First-principles data

[PBE0@PBE] MgZn2S3 in R3m, neutral S vacancy (next to 4 Zn), 24-atom cell: calculated widest DOS gap near the Fermi level EF = 3.066 eV, calculated HOMO-LUMO gap = 3.066 eV
[B3LYP+D3(BJ)] monoclinic NaSb in P2_1/c, neutral oxygen interstitial defect, 32-atom cell: calculated widest DOS gap near the Fermi level EF = 1.490 eV, calculated HOMO-LUMO gap = 1.490 eV; vs experimental value: undoped NaSb (P21/c): band gap = 0.82 eV
[vdW-DF-cx] monoclinic Zn4CdS5 in Cm, neutral vacancy on the sulfur sublattice (site 1 of 5), 30-atom cell: calculated widest DOS gap near the Fermi level EF = 2.006 eV, calculated HOMO-LUMO gap = 2.006 eV; vs experimental value: Zn4CdS5 (alloy, F-43m): band gap = 3.25 eV (film, 190 nm, optical absorption)
[PBE0] hexagonal zinc telluride in P6_3mc: calculated widest DOS gap near the Fermi level EF = 2.994 eV, calculated HOMO-LUMO gap = 2.994 eV; vs experimental value: ZnTe (zincblende, F-43m): band gap = 2.28 eV (300 K)